Q: What does GGA-PBEsol give for Li in Im-3m (at 3 GPa)?
A: The bulk modulus B is 23 GPa.
Experiment gives Li (bcc, Im-3m) at ambient pressure a bulk modulus of 11.6 GPa (298 K).

Q: What does PET-OMAD-S (machine-learned potential) give for antifluorite Rb2Te in Fm-3m?
A: The cell volume per atom is 50 Å³ per atom.

Q: What does GGA-PBE give for Ag3Sb in Pmm2?
A: The density of states within about 0.2 eV of the Fermi energy is 0.275 states/eV per atom and the mean magnitude of the group velocity on the Fermi surface is 9.234 10⁵ m/s.

Task: estimate the GW (G0W0 from PBE) result for C₂SiTi in R3m (+1.5% biaxial (0001) strain at constant perpendicular cell length).
Answer: theoretical band gap Eg 1.8 eV

Q: What does LDA give for Se₂Sn in P-3m1 (at the lattice parameters of SnS₂)?
A: The theoretical band gap Eg is 0.0 eV.
In the lab, unstrained Se2Sn (CdI2 type (C6), P-3m1) shows a band gap of 1.0 eV (indirect).

Task: estimate the GGA-PBEsol result for Nb₂TaTi in Fm-3m.
Answer: lowest zone-centre optic mode frequency (negative when imaginary) 132.1 cm⁻¹

Task: estimate the GGA-PBEsol result for Al₂Mo in P6/mmm (remark: without LO-TO splitting).
Answer: highest optical phonon frequency at Γ 419 cm⁻¹

Task: estimate the PET-MAD-S 1.6 (machine-learned potential) result for wurtzite GaN in P63mc.
Answer: cell volume per atom 11 Å³ per atom
In experiments on it, the volume is 11.52 Å³/atom (diffraction).

Q: What does r²SCAN give for InAu2Sb in P-6m2?
A: The formation energy is -0.2 eV per atom.

Task: estimate the GGA-PBEsol result for L12 AuAg3 in Pm-3m (remark: doubtful).
Answer: crystallographic density Dx 12.96 g/cc

Q: What does WC give for CsK₂P in Fm-3m?
A: The electron effective mass is 0.17 m_0.

Q: What does B3LYP give for rutile-type O₂Si (-1% axial strain in the [100] direction)?
A: The theoretical band gap Eg is 8.0 eV.
As measured, unstrained O2Si (P42/mnm) has an optical gap of 8.75 eV (single crystal, 290 K, optical absorption threshold).

Task: estimate the GGA-PBE result for Mo (under an applied pressure of 7.5 GPa).
Answer: cell volume per atom 15 Å³ per atom
Experiment gives Mo (Im-3m) at ambient pressure a volume of 15.59 Å³/atom (diffraction).

Task: estimate the PBE+D3(BJ) result for 2H-S₂Sn (+0.75% isotropic strain within the (0001) plane).
Answer: cell volume per atom 23 Å³ per atom

Task: estimate the HSE06@PBE result for SnGeO4 in I-4m2 (-1.5% biaxial strain in the (100) plane).
Answer: theoretical minimum direct band gap 3.860 eV

Task: estimate the GGA-PBEsol result for NiAs-type ScTe in P6₃/mmc.
Answer: Debye temperature from elastic constants 287.4 K